Computed values

Hf₂BTe (space group P6₃/mmc) was studied in r2SCAN+rVV10, where its volume per atom equals 18.5 Å³ per atom.
Within r2SCAN+rVV10, from the Fermi surface, HfBeGe (space group P63/mmc) is found to have an average Drude plasma frequency of 2.69 eV.
Within r2SCAN meta-GGA, Mg2PtHg (space group Fm-3m) is found to have a phonon-limited resistivity at 300 K along the most conductive direction (r2SCAN) of 8.74 μΩ cm, a resistivity anisotropy ρ_max/ρ_min (r2SCAN) of 1.00, a phonon contribution to the electrical resistivity at 77 K (Ziman formula) of 2.01 μΩ cm, a phonon-limited temperature coefficient of resistivity α (r2SCAN, 300 K) of 0.341 % per K, a Drude mean free time of electrons at 300 K from the r2SCAN functional of 8.1 fs and an unscreened plasma frequency ω_p from the r²SCAN functional of 8.32 eV.
Mg₅Cu₁₂Al₁₂ (space group I4̄3m) was studied in r2SCAN meta-GGA, where its theoretical band gap E_g equals 0.00 eV.
LiGaO2 (space group P41212) was studied in G0W0@r2SCAN, where its electron energy at the onset of rapid impact ionization from G0W0 equals 13.4 eV, its theoretical G0W0 quasiparticle gap used in the ionisation rate calculation equals 6.26 eV and its G0W0 electron lifetime at 15 eV above the CBM equals 4.18 fs. Measurements on LiGaO2 (Pna21) find a band gap of 5.6 eV (powder, optical band gap).
Within r2SCAN meta-GGA, the (102) surface plane of La₂BiO₂ (space group I4/mmm) is found to have a vacuum work function of 3.07 eV.
Within r2SCAN+D4, Sc2TiN2 (space group P-3m1) is found to have a G of 74 GPa and an E of 190 GPa.
SrPtSb₂ (space group Cmcm) was studied in r2SCAN meta-GGA, where its unscreened plasma frequency ω_p from the r²SCAN functional equals 4.25 eV, its r2SCAN square-wire resistivity ρ (w = 8 nm, T = 300 K) equals 33.1 μΩ cm, its electrical resistivity due to phonon scattering at 77 K, calculated with Ziman's formula and the r2SCAN functional equals 8.74 μΩ cm, its Drude mean free time of electrons at 300 K from the r2SCAN functional equals 7.0 fs, its phonon-limited temperature coefficient of resistivity α (r2SCAN, 300 K) equals 0.340 % per K and its electrical resistivity anisotropy ratio (max/min) equals 5.05.
Sc6SeS4 (space group C2/m) was studied in r2SCAN meta-GGA, where its net magnetization equals 0.00 μB/atom.
The (120) surface of HfSnS3 (space group P21/c) was studied in r2SCAN meta-GGA, where its surface energy per unit area equals 0.26 J/m2.
Within r2SCAN+rVV10, the (0001) surface plane of Sn₃SbTe₂ (space group P3̄m1) is found to have a surface energy per unit area of 0.41 J/m2.
Within r2SCAN meta-GGA, mcconnellite (CuCrO₂) is found to have a ΔE_f of -1.76 eV atom⁻¹. As measured, it has a formation enthalpy of -670.8 kJ/mol (delafossite 3R, powder, 298 K, third-law analysis of literature emf data with measured heat capacity).
CeVO₃ (space group P2₁/m) was studied in r2SCAN+U (remark: the magnetic order is undecided), where its site magnetic moment (max.) equals 1.68 μB, its magnetic polarization J equals 0.09 T, its magnitude of the spin polarisation P at the Fermi energy equals 26 % and its energy by which FM order is favored over the best competing order equals -2 meV per magnetic atom.
Within r2SCAN+rVV10, ZnIr₂Te₄ (space group Fd3̄m) is found to have a ΔE_f of -0.32 eV atom⁻¹.
Within r2SCAN meta-GGA, Gd₂Y₂O₄TeF₂ (space group R3̄m) is found to have a mass per unit volume of 6.79 g/cc, an energy above the convex hull of competing phases of 51 meV atom⁻¹ and a cohesive energy E_c of 6.57 eV atom⁻¹.
The (120) surface plane of CaGeO₃ perovskite (space group Pnma) was studied in r2SCAN meta-GGA, where its IP equals 6.84 eV.
KMn2HTe2 (space group Pmmn) was studied in r2SCAN+rVV10, where its site magnetic moment (max.) equals 3.49 μB, its magnetic polarization J equals 0.00 T and its energy by which FM order is favored over the best competing order equals -174 meV per magnetic atom.
bixbyite In₂O₃ (space group Ia3̄) was studied in HSE06 hybrid DFT, where its theoretical band gap E_g equals 2.63 eV. Experimentally, In2O3 (Ia-3) has a band gap of 2.8 eV (indirect).
Within r2SCAN meta-GGA, rhombohedral HgTiO₃ (space group R3c) is found to have a net magnetization of 0.00 μB/atom.
Rb₂KBa₂W₂O₈(AsO₄) (space group P1̄) was studied in r2SCAN, of the electrons alone, at long wavelengths, where its index of refraction (n) equals 1.601 and its birefringence Δn equals 0.030.
Within r2SCAN+U, CaCeCu₂O₄ (space group C2/m) is found to have a volume per atom of 15.9 Å³ per atom.
Within r2SCAN meta-GGA, Ca₂In₂O₅ (space group Pnma) is found to have a r²SCAN fraction of the positive part of CTE(300 K) compensated by modes with γ_i < 0 of 1 % and a mean linear thermal expansion coefficient at 300 K within the full quasi-harmonic approximation (r2SCAN) of 8.7 ×10⁻⁶ K⁻¹.
Na3AlAs2 (space group Ibam) was studied in r2SCAN meta-GGA, where its mass per unit volume equals 2.82 g/cc, its energy above the convex hull of competing phases equals -42 meV atom⁻¹ and its cohesive energy E_c equals 2.76 eV atom⁻¹. Experiment gives it a density of 2.8 g/cm³ (orthorhombic, calculated from lattice parameters, X-ray).
Within r2SCAN meta-GGA, Mn₃ScO₆ (space group Ia3̄) is found to have a net magnetization of 0.00 μB/atom.